compound & space group & case & method & result & expt. \\
\hline
SeF6 & R-3 & (11-26) surface & r2SCAN+rVV10 & surface energy 0.12 J/m2 & - \\
ScAsS & #129 & - & r2SCAN+rVV10 & density 4.67 g/cm³; energy above competing phases 31 meV/atom; cohesive energy 5.01 eV/atom; states at Fermi level 0.08 per eV per atom & - \\
Li$_{5}$Cu$_{2}$Ni$_{3}$O$_{10}$ & #2 & - & r²SCAN & theoretical least direct gap 0.55 eV & - \\
Y$_{4}$Rh$_{9}$Si$_{5}$ (01$\bar{1}$5) & #166 & - & r²SCAN & surface energy 1.86 J/m2 & - \\
K$_{2}$SnSb$_{2}$Se$_{6}$ & #147 & - & r2SCAN+rVV10 & energy of formation -0.71 eV/atom & - \\
ScIn$_{3}$S$_{6}$ & #141 & - & r²SCAN & density 4.07 g/cm³; energy above competing phases 24 meV/atom; cohesive energy 4.00 eV/atom & - \\
Hg2ZnSe3 & Cc & interstitial H & the study of a defect (r2SCAN+rVV10, against HSE06's band edges) & defect's formation energy in mid-gap, under the growth that favours it 0.95 eV & - \\
La4O4Se3 & Amm2 & - & HSE06 & theoretical least direct gap 2.27 eV; theoretical band gap with spin-orbit coupling 2.22 eV & band gap = 1.89 eV (diffuse reflectance), optical gap = 1.9 eV (roughly, at an unstated temperature, by diffuse reflectance) \\